Simulation summary

| compound | space group | system | lab value | method | remark | result |
|---|---|---|---|---|---|---|
| HfZrCuP | #11 | - | - | MACE-MPA-0 (machine-learned potential) | - | shear modulus (Hill average) 81.92 GPa; Young's modulus (Hill average) 209.6 GPa; Poisson's ratio (Hill average) 0.279; longitudinal speed of sound in a polycrystal 5.429 km/s; transverse speed of sound in a polycrystal 3.004 km/s; elastic Debye temperature 390.2 K |
| Ta₃TiSi₈ | #21 | -2.4% axial strain in the [010] direction | - | DFT (r2SCAN) | - | density of states within about 0.4 eV of the Fermi level 0.270 states/eV per atom; energy relative to the unstrained cell 9.135 meV/atom; uniaxial stress, positive in tension -8.956 GPa |
| Mg₃SbBi | #156 | -0.8% biaxial strain parallel to (0001) | - | DFT (PBEsol) | without LO-TO splitting | highest zone-center phonon frequency 243 cm⁻¹ |
| Mg₂SnSiO₆ | #146 | uniaxial [0001] strain of +3.6%, laterally clamped | - | DFT (PBE) | without LO-TO splitting | highest zone-center phonon frequency 651 cm⁻¹ |
| HfZn2Al | P4/mmm | on the lattice of HfZn2Ga | - | DFT (PBEsol) | - | elastic constant C13 73.31 GPa; elastic constant C33 195.9 GPa; elastic constant C44 85.59 GPa; Poisson's ratio (Hill average) 0.234; longitudinal speed of sound in a polycrystal 5.018 km/s; transverse speed of sound in a polycrystal 2.958 km/s |
| W₂Se₃S | - | ultrathin sheet, biaxial strain ε∥ = +4.8% | - | PET-OMAD-S (machine-learned potential) | - | energy relative to the unstrained cell 64.23 meV/atom; mean in-plane stress, positive in tension 6.451 N/m |
| Zn₂SnSe₂Te | #44 | - | - | DFT (PBEsol) | - | volume 22.3 Å³ per atom |
| GaAl₂NSb₂ | #156 | - | - | PET-MAD-S 1.6 (machine-learned potential) | - | volume 22.4 Å³ per atom |
| PbTiO₃ | #99 | - | volume = 12.62 Å³/atom (298 K, diffraction) | MS2 | - | volume 12.3 Å³ per atom |
| HfCl₄ | #13 | +1% axial strain in the [100] direction | - | PBE+D3(BJ) | - | lowest optical phonon at the zone centre (negative if imaginary) 36.92 cm⁻¹; mean electronic relative permittivity 3.227; long-wavelength refractive index (mean over directions) 1.796 |
| fluorite-type PtSn₂ | #225 | - | - | PET-OMat-S (machine-learned potential) | - | longitudinal speed of sound in a polycrystal 3.105 km/s; transverse speed of sound in a polycrystal 0.684 km/s; elastic Debye temperature 81.36 K |
| Cs₂AuGaI₆ | #123 | - | - | MACE-MPA-0 (machine-learned potential) | without LO-TO splitting | highest zone-center phonon frequency 123 cm⁻¹ |